Simulation summary

| Crystal | Symmetry | System | observed | Method | Remark | Result |
|---|---|---|---|---|---|---|
| Pd5SnP | P4/mmm | - | - | HSEsol | - | volume 15.1 Å³/atom |
| trigonal Al2InN3 | P3m1 | +1% [0001] uniaxial strain | - | r²SCAN | - | lowest optical phonon at the zone centre (negative if imaginary) 112.3 cm⁻¹; mean lattice thermal conductivity at 300 K 81.39 W/(m K); lattice thermal conductivity across the c axis at 300 K 100.1 W/(m K); lattice thermal conductivity along the c axis at 300 K 43.97 W/(m K); mean lattice thermal conductivity at 300 K with a single isotope of each element 81.89 W/(m K) |
| PdTeO3 | P21/m | - | - | r²SCAN+rVV10 | - | mean distance from Pd to its 4 nearest neighbours 2.017 Å |
| cubic Pd2HfMg | Fm-3m | - | - | HSE12+SOC | - | lowest optical phonon at the zone centre (negative if imaginary) 97.45 cm⁻¹ |
| monoclinic Pd2Mg3Ca2 | C2/m | - | - | r²SCAN | - | volume 22.8 Å³/atom |
| güggenite (Cu2MgO3) | - | - | - | r²SCAN | - | formation energy -1.42 eV/atom |
| trigonal SnCaSeO6 | P312 | - | - | LDA | without LO-TO splitting | highest zone-center phonon frequency 679 cm-1 |
| hexagonal delafossite CuScO2 | - | +1% [0001] uniaxial strain | unstrained CuScO2 (P63/mmc): a = 3.216, c = 11.408 Å (50 K, diffraction) | r²SCAN | - | lattice constant a 3.205 Å; lattice constant c 11.46 Å; density 4.575 g/cm³; mean distance to the nearest neighbour 1.905 Å; shortest distance from O to its first shell of neighbours 1.833 Å; longest distance from O to its first shell of neighbours 1.833 Å |
| BaYCuS3 | Cmcm | +3.38% shear strain between [001] and [010] | - | GGA-PBEsol | without LO-TO splitting | highest zone-center phonon frequency 318 cm-1 |
| rhombohedral AlInMgO4 | R3m | +2% [0001] uniaxial strain | - | GGA-PBEsol | - | energy relative to the unstrained cell 2.625 meV/atom; uniaxial stress, positive in tension 3.942 GPa |
| rhombohedral TiCrCN | R3m | at 7.5 GPa | - | HSE | - | volume 9.2 Å³/atom |
| tetragonal K2GeMoN4 | I-4 | - | - | HSE | - | density 3.788 g/cm³; mean distance to the nearest neighbour 2.100 Å; lattice constant a 5.694 Å; lattice constant c 8.187 Å; mean distance from the K site to its 4 nearest neighbours 2.898 Å |
| rhombohedral AlNi2Ca | R-3m | - | - | HSE | - | calculated band gap 0.00 eV |
| monoclinic ThLi2Rb2O4 | C2/m | (010) plane strained biaxially by +2.25%, remaining dimensions unchanged | - | r²SCAN | - | energy relative to the unstrained cell 6.479 meV/atom; mean in-plane stress, positive in tension 2.683 GPa |
| Rb3AlGa2Bi3H3 | R3 | - | - | HSE | - | volume 28.2 Å³/atom |
| KNa2PO3S | Cm | - | - | DD-RSH-CAM | - | calculated smallest direct gap 7.720 eV |